Calculated properties

monoclinic O3 Y2 in P21/m, +1.5% biaxial strain in the (010) plane / MACE-MPA-0 (machine-learned potential) / V/N: 14.4 Å3/atom [experiment: unstrained O3 Y2 (Ia-3): volume 14.87 Å³/atom (diffraction)]
tetragonal Ba2 Hf1 O6 Pb1 in P4/mmm, +3% biaxial strain in the (001) plane / PBE / ε⊥ (normal to the (001) plane): -1.520 %
monoclinic Cd2 Mg1 O4 Zn1 in Cm, -0.75% uniaxial strain along [100] / MACE-MPA-0 (machine-learned potential) / V/N: 14.5 Å3/atom
orthorhombic As1 In6 P5 in Pmm2 / PBE / density ρ: 4.719 g cm⁻³ / mean nearest-neighbor separation: 2.587 angstrom / unit-cell edge length a: 4.242 angstrom / lattice parameter b: 12.73 angstrom / c-axis lattice parameter: 5.987 angstrom / mean In-site bond distance (CN = 4): 2.597 angstrom
rhombohedral Fe1 La2 Na1 O6 in R-3, +1% biaxial strain in the (11-20) plane / LAK (remark: doubtful) / electron effective mass m*: 1.95 m0
orthorhombic Si2 Ti1 W1 in Pmc21, -0.75% uniaxial strain along [010] / r²SCAN / maximum first-shell bond length around tungsten: 2.596 angstrom / ⟨ε⊥⟩: 0.226 %
AgCuCr2O4 in C2/m, +6.75% shear strain between [100] and [010] / PBEsol / maximum local spin moment: 2.362 μB / E_strained − E_unstrained: 4.038 meV per atom
ZrS2 in Pca21 / GFN1-xTB (tight binding) / K0: 71 GPa [experiment: ZrS2 (P-3m1): bulk modulus 32.7 GPa (powder, synchrotron XRD without pressure medium)]
marcasite-type RuAs2 in Pnnm, -0.75% uniaxial strain along [010] / r²SCAN / calculated minimum direct energy gap: 0.945 eV
rutile HfO2 in P42/mnm / SCAN / V/N: 12.3 Å3/atom [experiment: HfO2 (P21/c): volume 11.53 Å³/atom (diffraction)]
Al3InSb2As2 in Pmm2 / PBE+D3 (remark: without LO-TO splitting) / maximum zone-center phonon frequency (no LO-TO splitting): 348 1/cm
w-BN in P63mc, +1% biaxial strain in the (10-10) plane / PET-OMat-S (machine-learned potential) / V/N: 6.1 Å3/atom [experiment: unstrained BN (F-43m): volume 5.91 Å³/atom (diffraction)]
trigonal Cd1 Mg1 Te2 in P3m1, +1.6% biaxial strain in the (0001) plane, other dimensions held / PBEsol (remark: doubtful) / εs: 9.9
cubic Co1 La2 O6 Sn1 in Fm-3m, at 5 GPa / PBE / V/N: 12.3 Å3/atom
rhombohedral Co1 Cr2 Fe1 O6 in R3, -1% biaxial strain in the (11-20) plane / PBEsol / maximum local spin moment: 3.352 μB / E_strained − E_unstrained: 1.632 meV per atom / mean biaxial stress (tension positive): -2.874 GPa
B1 AlAs / LDA (remark: without LO-TO splitting) / maximum zone-center phonon frequency (no LO-TO splitting): 194 1/cm [experiment: AlAs (zinc blende, F-43m): highest zone-centre phonon 363 cm⁻¹ (Raman)]
Sr2Si in Fm-3m, on the lattice of Ca2Si / r²SCAN / K0: 60 GPa
cubic GeTe / r²SCAN (remark: doubtful: it includes the strain energy of another functional's geometry) / formation energy: 0.00 eV per atom [experiment: GeTe (R3m): formation enthalpy -33.5 kJ/mol]
cubic Nb in Fm-3m / PBE / electronic density of states near the Fermi level (within about 0.2 eV): 1.498 states/eV per atom / average vF: 5.086 10⁵ m/s
NbW2Mo2 in Fmm2, -1.5% biaxial strain in the (001) plane / MACE-MPA-0 (machine-learned potential) / V/N: 16.1 Å3/atom
monoclinic Bi1 O3 Sc1 in Cc, -3.6% biaxial strain in the (100) plane / PBEsol / unit-cell edge length a: 10.01 angstrom / lattice parameter b: 5.575 angstrom / c-axis lattice parameter: 9.661 angstrom / density ρ: 7.789 g cm⁻³ / mean nearest-neighbor separation: 2.088 angstrom / shortest O–X distance (X in the first shell): 2.050 angstrom
LiPF6 in R-3, +3% biaxial strain in the (0001) plane / PBE (remark: doubtful) / directionally averaged hole effective mass (harmonic mean): 5.764 m0
tetragonal Li2 Pb1 Sn1 in P4/mmm, +1.5% uniaxial strain along [110] / PBE / stress along the uniaxial loading direction (positive for tension): 0.795 GPa
orthorhombic Ge1 O8 Si3 in Immm, +1.5% biaxial strain in the (010) plane / r²SCAN / electron effective mass m*: 0.42 m0